compound & symmetry & lab value & theory & remark & E$_{f}$ [eV per atom] \\
\hline
cubic VO & - & formation enthalpy = -431.79 kJ/mol, or -2.2376 eV/atom (NaCl type, 298.15 K, combustion calorimetry) & rev-vdW-DF2 & - & -1.82 \\
Cd2Re2O7 & Fd-3m & - & RPBE & - & -1.21 \\
alpha-MnMoO$_{4}$ & - & formation enthalpy = -284.8 kcal/mol (298 K, solution calorimetry) & LDA & it relaxed far from the starting structure & -2.01 \\
Mn3Al2Si3O12 & Ia-3d & formation enthalpy = -5695 kJ/mol (polycrystal) & SCAN & - & -2.80 \\